* TiSnS₄ [I4̄], uniaxial strain ε = -3% along [001]: PET-OMAD-S (machine-learned potential) strain energy Es 0.956 meV/atom, uniaxial stress σ (positive in tension) -0.400 GPa
* NbN [Fm3̄m]: GGA-PBE volume 10.8 Å³/atom; vs experiment: volume 10.52 Å³/atom (diffraction)
* Pt3NiAl4 [R3], +1% biaxial strain in the (0001) plane, other dimensions held: r²SCAN min. optical phonon freq. at Γ (imag. as negative) 92.87 1/cm
* Li₁₂Au₄SO₁₁ [Amm2], uniaxial strain ε = +1.5% along [010]: GGA-PBEsol calculated minimum direct band gap 1.582 eV
* ordered Ga₀.₂₅In₀.₇₅N [P4̄3m]: PBE+D3(BJ) volume 14.8 Å³/atom
* Ti3VSi8 [Cm]: GGA-PBE volume 14.0 Å³/atom
* Zr₂Fe₃Ge [P6₃/mmc], (0001) in-plane biaxial strain of -3.6%: GGA-PBE DOS near EF (about ±0.4 eV) 0.580 states/eV per atom, degree of spin polarisation around EF -4.53 %, largest atomic spin magnetic moment 1.648 μ_B
* Cu₂TlInSe₄ [I4̄], uniaxial strain ε = -1.2% along [001]: PET-OMAD-S (machine-learned potential) volume 24.5 Å³/atom
* RbCoAlF₆ [Imma]: PBE+U volume 14.8 Å³/atom
* Ru₂Pt [P3̄m1], in the Ru₂Co lattice: GGA-PBE DOS near EF (about ±0.2 eV) 0.915 states/eV per atom, average band velocity magnitude at EF 5.679 10⁵ m/s, polarization-averaged intraband plasma energy 8.563 eV, unscreened plasma energy in the basal plane 9.419 eV, ρ0λ averaged over transport directions 4.444 10⁻¹⁶ Ω m², ρλ perpendicular to the c-axis 3.627 10⁻¹⁶ Ω m²
* VWC₂ [Pmm2]: GGA-PBEsol polycrystalline transverse sound velocity 4.291 km/s, Debye temperature (elastic) 665.2 K
* In2Al3As5 [R3m]: GGA-PBE ΔEf -0.37 eV/atom
* ordered WSe₁.₅Te₀.₅, atomically thin sheet, -2% in-plane biaxial strain: GGA-PBE (remark: doubtful) IP 5.11 eV
* ZrSnO₄ [P2/c]: GGA-PBE calculated minimum direct band gap 3.308 eV
* InGaAlP₃ [P3m1], +3% (0001) biaxial strain, out-of-plane dimension fixed: r²SCAN strain energy Es 22.88 meV/atom, mean in-plane normal stress in the tension-positive convention 5.165 GPa
* Ga₂Al₂SiO₈ [C2/m], (001) in-plane biaxial strain of +1.6%: PET-MAD-S 1.6 (machine-learned potential) volume 10.1 Å³/atom